Calculated properties

Mg2Pb2S3Se (space group Pm, #6), Sb_S (site 3 of 3), 1 in 12 by r²SCAN → calculated widest gap in the density of states around EF 0.906 eV, calculated occupied-unoccupied gap 0.000 eV
BeZnSe2 (space group Pmc21, #26), Zn_Be (q = 0), 32-atom cell by DD-r2SCANH → calculated widest gap in the density of states around EF 3.912 eV, calculated occupied-unoccupied gap 3.912 eV
InGaSTe (space group Pm, #6), Bi_Te (4-fold site), 1 in 8 by HSE → calculated widest gap in the density of states around EF 0.796 eV, calculated occupied-unoccupied gap 0.000 eV
GaAs (space group P42/mnm, #136), Bi_As, 1 in 16 by vdW-DF-C09 → calculated widest gap in the density of states around EF 0.239 eV, calculated occupied-unoccupied gap 0.239 eV [experiment: undoped GaAs (F-43m): band gap 1.42 eV (300 K, bulk)]
K3PtH5 (space group P4/mbm, #127), Au_Pt, 1 in 4 by TASK → calculated widest gap in the density of states around EF 3.252 eV, calculated occupied-unoccupied gap 0.870 eV
wurtzite-stannite Cu2ZnSiSe4, Pb_Cu, 1 in 8 by HSE → calculated widest gap in the density of states around EF 1.448 eV, calculated occupied-unoccupied gap 0.000 eV [experiment: undoped Cu2ZnSiSe4 (wurtz-stannite, Pmn21): band gap 2.2 eV (300 K, indirect)]
InGa3P3Sb (space group Pmm2, #25), As_Sb, 1 in 4 by r2SCAN+D3(BJ)+SOC → calculated widest gap in the density of states around EF 0.522 eV, calculated occupied-unoccupied gap 0.522 eV
Ag2Zn2TeO6 (space group C2/m), Ga substituting for Zn, 1 in 8 by HSE → calculated widest gap in the density of states around EF 1.804 eV, calculated occupied-unoccupied gap 0.000 eV
TlHgCl3 (space group Pnma), Cd substituting for Tl, 1 in 8 by GGA-PBEsol → calculated widest gap in the density of states around EF 1.888 eV, calculated occupied-unoccupied gap 0.000 eV [experiment: undoped TlHgCl3 (Pnma): band gap 2.74 eV (single crystal, 292 K, optical absorption edge)]
trirutile-type NiTa2O6, Bi_Ta, 1 in 8 by LDA → calculated widest gap in the density of states around EF 0.373 eV, calculated occupied-unoccupied gap 0.373 eV
Cd4HgSSe4 (space group Imm2) by HISS → calculated widest gap in the density of states around EF 1.561 eV, calculated occupied-unoccupied gap 1.561 eV
Na2TlBiI6 (space group R3), neutral H interstitial, 30-atom cell by DD-r2SCANH (remark: doubtful) → calculated widest gap in the density of states around EF 2.186 eV
3C-SiC (space group F-43m), Nb substituting for Si, 1 in 27 by HSE → calculated widest gap in the density of states around EF 2.159 eV, calculated occupied-unoccupied gap 0.000 eV [experiment: undoped SiC (β (cubic, 3C), F-43m): band gap 2.3 eV]
chalcopyrite CuGaTe2, Cd_Ga, 1 in 10 by r²SCAN → calculated widest gap in the density of states around EF 0.725 eV, calculated occupied-unoccupied gap 0.000 eV [experiment: undoped CuGaTe2 (chalcopyrite, I-42d): band gap 1.24 eV (direct)]
InB4PSb4 (space group I-4, #82) by HSE → calculated widest gap in the density of states around EF 1.275 eV, calculated occupied-unoccupied gap 1.275 eV
SrYCuSeTe2 (space group Cmcm, #63) by HSE → calculated widest gap in the density of states around EF 1.351 eV, calculated occupied-unoccupied gap 1.351 eV